Simulation summary

| Crystal | Space group | Functional | V/N [A^3/atom] | lab value |
|---|---|---|---|---|
| Sr2Bi2O5 | Pnma | r2SCAN+D4 | 18.7 | - |
| Ba | Im-3m | B3LYP | 68.5 | volume = 63.44 Å³/atom (300 K, diffraction) |
| Ag2MoO4 (silver(I) molybdate) | Fd-3m, no. 227 | PBE | 15.0 | volume = 14.45 Å³/atom (298 K, diffraction) |
| Pb4FeSb6S14 | P21/c | LDA | 21.9 | volume = 24.14 Å³/atom (diffraction) |
| NiSO4 (nickel sulphate) | Cmcm, no. 63 | PBE | 11.1 | volume = 10.68 Å³/atom (diffraction) |
| Bi2Hg3S2Cl8 | C2/m, no. 12 | revPBE+D3 | 26.5 | volume = 26.40 Å³/atom (293 K, diffraction) |
| Pb5Ge3O11 (lead germanate) | P3, no. 143 | vdW-DF-cx | 17.0 | volume = 16.76 Å³/atom (diffraction) |
| SeO2 (selenium(IV) oxide) | P4_2/mbc, no. 135 | r2SCAN | 15.2 | volume = 14.65 Å³/atom (173 K, diffraction) |
| tetragonal TiRh | - | r2SCANh | 14.8 | volume = 14.60 Å³/atom (diffraction) |
| K6Yb3P5S20 | C2/c, no. 15 | PBE+D3 | 27.4 | - |
| NdAlGe | I4_1md, no. 109 | revTPSS | 21.7 | - |
| LiGdF4 | I41/a | vdW-DF3-opt2 | 12.4 | - |